Q: What does r2SCAN+rVV10 give for rhombohedral CuO3Ta [R-3c]?
A: The net spin moment is 0.00 Bohr magnetons per atom.

Task: estimate the r2SCAN+rVV10 result for orthorhombic MgN4Sn5 [Pmm2].
Answer: net spin moment 0.00 Bohr magnetons per atom

Task: estimate the a photovoltaic cell's simulation (drift-diffusion, with HSE06's gap and AMSET on r2SCAN's bands) result for Mg2SnGeP4 [Pc] (light: 450, lifetime: 1, gap: HSE06, bands: semilocal).
Answer: power conversion efficiency under 450 nm laser illumination 50.9 %, open-circuit photovoltage under laser excitation at 450 nm 1.63 V, short-circuit responsivity under a 450 nm laser 357 mA/W and fill factor (FF) under a 450 nm laser 88 %

Task: estimate the r2SCAN+rVV10 result for CaLuAgTe3 [Pnma].
Answer: mean atomic volume 28.6 Å³ per atom

Q: What does HSE06, with r2SCAN's spin-orbit correction give for rhombohedral S7SeSn8 [R3] (light: lamp, lifetime: 1, gap: HSE06, bands: semilocal)?
A: The calculated energy gap of the cell's light-absorbing material is 1.45 eV.

Task: estimate the r²SCAN result for MgGa2GeO6 [P2/c].
Answer: mean atomic volume 10.7 Å³ per atom

Q: What does HSE06 give for tetragonal Mg4PS4Sc [I4/m]?
A: The calculated energy gap is 2.41 eV.

Task: estimate the r²SCAN result for the orthorhombic MgSe4Zn3 (010) surface [Pmn21].
Answer: surface formation energy 0.38 J m-2

Q: What does HSE06, with r2SCAN's spin-orbit correction give for MgCd2ZnTe4 [I-4] (light: lamp, lifetime: 1, gap: HSE06, bands: semilocal)?
A: The calculated energy gap of the cell's light-absorbing material is 1.82 eV.

Task: estimate the r²SCAN result for BaMnRuH6 [Cc].
Answer: ΔE_f -0.40 eV/atom

Task: estimate the r²SCAN result for tetragonal chromium monoselenide [P4/nmm].
Answer: mean atomic volume 22.8 Å³ per atom
Experiment gives CrSe (P63/mmc) a volume of 17.97 Å³/atom (diffraction).

Q: What does r²SCAN give for NiO2 [Pnnm]?
A: The mean atomic volume is 8.5 Å³ per atom.

Task: estimate the r2SCAN+U result for monoclinic BeO4Ti2 [P21/c].
Answer: shear modulus G 87 GPa and modulus of elasticity in tension 228 GPa

Task: estimate the HSE06 result for rutile-type palladium difluoride.
Answer: maximum local moment m_max 1.44 μ_B, J_s 0.00 T and magnetic energy difference ΔE = E_other − E_FM (lowest-energy other order) -75 meV per magnetic atom

Task: estimate the r2SCAN+rVV10 result for tetragonal AsLiMn [P4/nmm].
Answer: maximum local moment m_max 4.01 μ_B, J_s 0.00 T and magnetic energy difference ΔE = E_other − E_FM (lowest-energy other order) -435 meV per magnetic atom
When it is measured, the ordered moment is 3.72 μB (tetragonal, antiferromagnetic, for Mn, 1.6 K, neutron powder diffraction).

Q: What does r2SCAN+rVV10 give for monoclinic B2BiSe6 [P2/c]?
A: The net spin moment is 0.00 Bohr magnetons per atom.

Task: estimate the r2SCAN+rVV10 result for orthorhombic Al2BiO5 [Pnma].
Answer: calculated energy gap 0.00 eV

Task: estimate the DD-RSH-CAM with spin-orbit coupling result for NaSrSb [P-62m].
Answer: calculated energy gap 1.60 eV

Q: What does r2SCAN+U give for orthorhombic BCrMnO4 [Pnma]?
A: The calculated direct band gap is 2.58 eV.

Task: estimate the r²SCAN result for monoclinic Co2GeSi [P21].
Answer: relative mass increase Δm/m_0 for the first S uptake step 19.6 %

Task: estimate the r²SCAN result for rhombohedral Ga2P2Th3 [R-3m].
Answer: D_calc 8.86 g cm⁻³, energy above the convex hull of competing phases 20 meV atom⁻¹, cohesive energy (E_coh) 5.62 eV/atom and N(E_F) 0.48 per eV per atom

Task: estimate the r2SCAN+rVV10 result for cubic Cu7P [Fm-3m] (non-spin-polarized).
Answer: mean atomic volume 11.4 Å³ per atom

Q: What does PBEsol+DMFT at 600 K with a fixed double counting give for cubic Fe6NiPt [Fm-3m] (double counting: fixed, bands: pbesol, kelvin: 600)?
A: The magnetic-ion PDOS normalized to the total DOS at the poorer DMFT gap edge (0 when the gap is absent or determined by a wide band) is 0.00 % and the average long-lived magnetic moment of the Fe atoms from DMFT is 2.04 μ_B.

Q: What does r²SCAN give for the monoclinic BiCr2O5 (010) surface [P21/c] (remark: may be polar)?
A: The surface formation energy is 1.16 J m-2.

Task: estimate the r2SCAN+U result for trigonal B2MgO6Ti [P-31c].
Answer: mean atomic volume 9.2 Å³ per atom

Q: What does r2SCAN+DMFT at 600 K with a fixed double counting give for tetragonal Mn2Nb3Pd [I41/amd] (double counting: fixed, bands: r2scan, kelvin: 600)?
A: The magnetic-ion PDOS normalized to the total DOS at the poorer DMFT gap edge (0 when the gap is absent or determined by a wide band) is 0.00 %.

Q: What does r²SCAN give for trigonal AlB [P-3m1]?
A: The calculated energy gap is 0.00 eV.

Q: What does r²SCAN give for triclinic Ba3MoS6 [P1]?
A: The calculated direct band gap is 0.52 eV.

Task: estimate the r²SCAN result for orthorhombic AgMoO5Sc [Cccm].
Answer: ΔE_f -2.28 eV/atom

Task: estimate the r2SCAN+rVV10 result for K4Cr4Te7Se [R3m].
Answer: calculated energy gap 0.30 eV

Q: What does r²SCAN give for LiMgH3 [R3c]?
A: The net spin moment is 0.00 Bohr magnetons per atom.

Q: What does r2SCAN+U give for orthorhombic AuF3Mn [Pmma]?
A: The mean atomic volume is 16.4 Å³ per atom.